[PBEsol+DMFT] Heusler MnRh2Si: largest long-lived d-shell local moment in the paramagnetic state = 3.855 μB, max. instantaneous d moment = 3.965 μB
[DFT-LDA] Cs2TlCl5 [I4mm]: Debye temperature (elastic) = 119.1 K
[HSE06 hybrid DFT] Np2Pd2In [P4/mbm] (remark: not the ground state): calculated E_gap = 0.00 eV
[r2SCANh] alpha-Mg2V2O7, -1% uniaxial strain parallel to [010]: average volume per atom = 11.5 Å³/atom; vs experiment: unstrained Mg2V2O7 (P21/c): volume = 11.74 Å³/atom (diffraction)
[PET-MAD-S 1.6 (machine-learned potential)] WPSe5 [C2/c]: K0 = 42 GPa
[PET-OMAD-S (machine-learned potential)] Ba2MgAs2 [Ibam]: E_form = -1.02 eV/atom
[DFT (PBEsol)] Ca2IrGaO6 [C2/m], ε_biax = +0.75% in the (010) plane: electronic density of states near the Fermi level (within about 0.2 eV) = 0.548 states/eV per atom, near-EF spin polarization = -34.30 %, largest on-site spin moment = 0.878 μB, strain energy = 1.107 meV per atom, average of the two in-plane principal stresses (tension taken as positive) = 2.347 GPa
[rMS-RPBEl] Ba5BiPO2 [Cm] (remark: doubtful: it includes the strain energy of another functional's geometry): E_form = -1.61 eV/atom
[r2SCAN+rVV10] Ca4NiPd3Zn2 [C2]: E_form = -0.55 eV/atom
[HSE06 hybrid DFT] Ca2RuAsO6 [C2/m] (remark: doubtful): calculated E_gap = 1.45 eV
[DFT-LDA] AgAuCu4 [C2/m], -1% uniaxial strain parallel to [010]: calculated E_gap = 0.00 eV
[rVV10] C12H8O4S4 [C2221], +1.2% biaxial strain in the (001) plane (remark: doubtful): reciprocal of the direction-averaged inverse hole effective mass = 8.134 m_0